formula, space group, case, method, remark, result, experiment
Ti4CN3(11-20) slab, R-3m, film thickness 7.5 Å, PBEsol, -, workfunction 3.4 eV, -
RbBaI3, Pnma, -, PET-MAD-S 1.6 (machine-learned potential), -, Voigt–Reuss–Hill shear modulus 6.07 GPa; Young's modulus E in the Hill approximation 15.68 GPa; highest zone-center phonon frequency of the computed cell 126.0 cm-1; ν (Hill average) 0.292; polycrystalline P-wave velocity 2.206 km/s; transverse elastic wave velocity in the polycrystal 1.196 km/s, -
BiSb, R3m, -, PBEsol, -, lattice constant a 4.437 Å; unit-cell parameter c 11.32 Å, -
HfZrCN(11-20) slab, P3m1, film thickness 8.0 Å, PBE, -, surface energy σ 2.8 J m⁻², -
KBiO3, R-3c, -, PBE, -, enthalpy of formation -1.1 eV per atom, -
Bi2ScFeO6, R3, -, LDA, -, maximum local spin moment 4.075 μB, -
MgCdTe2, P3m1, "(11-20) surface, 9.2 Å film", PBEsol, -, CBM depth below vacuum 3.6 eV, -
ScSbSTe2, R3m, "sheet, 1 layer", LDA, -, calculated band gap 0.8 eV, -
monoclinic HfO2, -, -, PBEsol, -, calculated minimum vertical band gap 3.979 eV, "smallest direct gap 5.61 eV (monoclinic, powder, 300 K, diffuse reflectance)"
In2AlP3, P3m1, "As substituting for P (next to 4 In), 1 in 12", PBE, -, lattice constant a 4.116 Å; unit-cell parameter c 10.10 Å; average nearest-neighbor distance at the 4-coordinate dopant site 2.614 Å; ΔV/V (per-atom volumes) 0.938 %, -
LiMgPdSn-type VFeCoAl(110) slab, -, film thickness 6.0 Å, PBEsol, -, workfunction 4.8 eV, -
SnO2(100) slab, I4/m, film thickness 5.3 Å, MACE-MPA-0 (machine-learned potential), -, surface energy σ 0.8 J m⁻², -
W2Mo(001) slab, I4/mmm, film thickness 14.2 Å, PBE, -, electronic density of states near the Fermi level (within about 0.2 eV) 0.828 states/eV per atom, -
InAlBi2, R-3m, "(11-20) surface, 6.4 Å film", PBE, -, electronic density of states near the Fermi level (within about 0.2 eV) 0.764 states/eV per atom, -
zinc-blende GeC, F-43m, "neutral Li interstitial, 32-atom cell", r2SCAN, -, calculated largest spacing between adjacent energy levels near the Fermi level 1.813 eV; calculated HOMO-LUMO gap 0.000 eV, -
NbMo2Al, Ama2, -, PBEsol, -, enthalpy of formation -0.2 eV per atom, -
ordered Hf0.2Ti0.8Se2, P-3m1, "Ta_Ti defect (site 2 of 2), 1 out of 12", PBE+D3(BJ), -, lattice constant a 3.532 Å; unit-cell parameter c 29.52 Å; average nearest-neighbor distance at the 6-coordinate dopant site 2.585 Å; ΔV/V (per-atom volumes) 0.198 %, -
α-NiS(10-10) slab, -, film thickness 11.8 Å, PBEsol, -, surface energy σ 0.6 J m⁻², -
chalcopyrite BeSiAs2, I-42d, "(110) surface, 3.8 Å film", PBEsol, -, surface energy σ 0.8 J m⁻², -
SiO2, P6322, "B substituting for Si, 1 in 12", PBEsol, -, lattice constant a 4.992 Å; unit-cell parameter c 8.499 Å; average nearest-neighbor distance at the 4-coordinate dopant site 1.452 Å; ΔV/V (per-atom volumes) -3.781 %, -
BaSr3In2Ta2O12, I4mm, -, MACE-MPA-0 (machine-learned potential), -, highest zone-center phonon frequency of the computed cell 805.9 cm-1, -
ordered Cd0.5Zn0.5Se, R3m, "neutral Cd_Zn defect, in-plane biaxial strain of +2%, (0001) orientation (pseudocubic {111}), 28-atom simulation cell, elemental phases as reference", PET-OMat-S (machine-learned potential), -, defect formation energy 0.1 eV, -
Mo4S3Se3Te2, Pm, "neutral Se vacancy (site 2 of 3), 24-atom cell, from the pure elements", MACE-MPA-0+D3(BJ) (machine-learned potential), -, defect formation energy 3.0 eV, -
Ti4Pt4Si3Ge, P-43m, -, PBEsol, -, optical anisotropy Δn (ne − no) 0.000, -
Nb3VC2, P3m1, -, r2SCAN, -, volume per atom 13 Å^3/atom, -
Li2ScInO4, I-4m2, -, r2SCAN, -, hole effective mass mh* harmonically averaged over directions 0.857 m₀; Voigt–Reuss–Hill shear modulus 67.89 GPa; Young's modulus E in the Hill approximation 169.9 GPa; elastic tensor component C11 256.9 GPa; elastic tensor component C12 144.1 GPa, -
HfPtS2Se2, Imm2, "Bi_Hf defect, 1 out of 4", r2SCAN+D3(BJ)-ATM, doubtful: it includes the strain energy of another functional's geometry, substitution energy E_sub 4.5 eV, -
PbCdTe2, R-3m, "neutral Pb_Cd defect, relative to the pure elements, supercell of 28 atoms", LDA, -, defect formation energy -0.1 eV, -
InGaSSe, P6_3mc, "2D form, 1 ML", r2SCAN, -, calculated band gap 2.3 eV, -
ZnSiN2, R-3m, "Al_Zn defect, 1 out of 7", PBE, -, calculated largest spacing between adjacent energy levels near the Fermi level 2.273 eV; calculated HOMO-LUMO gap 0.000 eV, -
ZnS, Cm, "neutral V_Zn defect (site 1 of 5), 30-atom host supercell, S-rich regime", PBEsol, -, defect formation energy 2.4 eV, -
TaSnSe4, P2/m, -, LDA, doubtful: it includes the strain energy of another functional's geometry, enthalpy of formation -0.5 eV per atom, -